DFT (PBE) run on Li3AlN2 in I41/amd finished: V/N = 11.4 Å³ per atom; vs measured: Li3AlN2 (Ia-3): volume 8.87 Å³/atom (diffraction)
HSE06@PBE run on Li2SiO3 in Cmc21 finished: calculated E_g (direct) = 7.668 eV
DFT (PBE) run on SnHfO4 in Cmmm finished: lowest q = 0 optical phonon frequency ν_opt (minus sign if imaginary) = 117.2 cm^-1, one-third of the trace of the high-frequency dielectric tensor = 4.526, isotropically averaged refractive index n(λ → ∞) = 2.127
r2SCAN meta-GGA run on Au in Fm-3m finished: average DOS within approximately ±0.2 eV of the Fermi level = 0.272 states/eV per atom, mean carrier speed at the Fermi energy = 14.08 10⁵ m/s
DFT-LDA run on Mo2TiN3 in P2/m finished: calculated band gap = 0.00 eV
DFT (PBEsol) run on NiAg in R-3m, P = 1.5 GPa finished: mean carrier speed at the Fermi energy = 3.273 10⁵ m/s, highest spin moment of any atom = 0.319 μB
AM05 run on Li3AlH6 in R-3, +3% strain along the [0001] axis, no transverse cell relaxation finished: directionally averaged hole effective mass (harmonic mean) = 0.942 m₀
DFT (PBEsol) run on Li2MnF5 in C2/c, -1% uniaxial strain along [010] (remark: not the ground state) finished: V/N = 10.5 Å³ per atom; vs measured: unstrained Li2MnF5 (C2/c): volume 10.62 Å³/atom (diffraction)
DFT (PBEsol) run on VFeC in P3m1, +0.8% uniaxial strain along [0001] finished: unit-cell edge length a = 2.850 angstrom, cell parameter along the c axis = 4.199 angstrom, ρ = 6.678 g/cc, average nearest-neighbor distance = 1.929 angstrom, smallest first-neighbour distance of carbon = 1.896 angstrom, d_max from C to its first coordination shell = 1.995 angstrom
rVV10 run on TiNbN2 in P4/mmm, uniaxially strained by +2% along [100] finished: calculated band gap = 0.00 eV
HSE06@PBE run on Sr2HfSnO6 in P4/m, +2% biaxial strain in the (001) plane finished: calculated band gap = 5.00 eV
EAM (force field) run on TaWAl6 in P4/mmm finished: V/N = 16.8 Å³ per atom